1. AlIn₃NPSb₂ (Pmm2, #25), 1 + 1 superlattice: GGA-PBEsol calculated band gap 0.00 eV
2. BiSbSnTe₄, free-standing 2D crystal, two layers, parallel, Te over a deeper Te: rev-vdW-DF2 unit-cell edge length a 4.387 Å, mean nearest-neighbour distance 3.096 Å, out-of-plane distance between the outermost atoms 25.18 Å, centre-to-centre interlayer spacing 13.98 Å
3. smithsonite (zinc(II) carbonate): PW91 conduction-band effective mass 0.75 m_e
4. W6ReMo (P2/m), 1 + 1 superlattice: PET-OMAD-S (machine-learned potential) E_form 0.02 eV/atom
5. Ga2TeSe, sheet, two layers, turned 180°, Se over a hollow: PBE+D3(BJ) (remark: doubtful) IP 4.80 eV
6. In3AlAs4 (Cm): PBE0@PBE calculated band gap 1.47 eV
7. AgLiO₆Ta₂ (R32, #155), 1 + 1 superlattice: GGA-PBEsol E_form -2.38 eV/atom
8. SSeSn, free-standing 2D crystal, two layers, turned 180°, S over Se: HSE03 (remark: doubtful) electron affinity (EA) 5.00 eV
9. Bi₂MnTe₄, free-standing 2D crystal, two layers, turned 180°, Te over Te: PBE+rVV10L+U IP 4.75 eV
10. α-titanium: GGA-PBEsol cell volume per atom 16.7 Å^3/atom; vs experiment: volume = 17.66 Å³/atom (diffraction)
11. titanium(IV) selenide (TiSe₂), free-standing 2D crystal, two layers, parallel, Se over Ti: PBE+D3(BJ) (remark: doubtful) IP 5.99 eV
12. ordered Hf₀.₅Ti₀.₅TaN₂ (P2/m, #10): GGA-PBE density of states within about 0.4 eV of the Fermi energy 0.401 states/eV per atom
13. Sc2TaNbO8 (P2), 1 + 1 superlattice: GGA-PBE conduction-band effective mass 1.95 m_e
14. As₂MgV (P6₃/mmc, #194): revPBE density of states within about 0.4 eV of the Fermi energy 0.381 states/eV per atom, spin polarisation of the electronic states near the Fermi level -11.91 %, maximum site-projected spin moment 0.819 Bohr magnetons
15. MoSTe, sheet, two layers, parallel, Te over Mo: r2SCAN+rVV10 interlayer binding energy of the bilayer 0.345 J m-2
16. Mg3P2 (P-3m1): MACE-MPA-0 (machine-learned potential) E_form -0.62 eV/atom; vs experiment: Mg3P2 (Ia-3): formation enthalpy = -464 kJ/mol (298 K)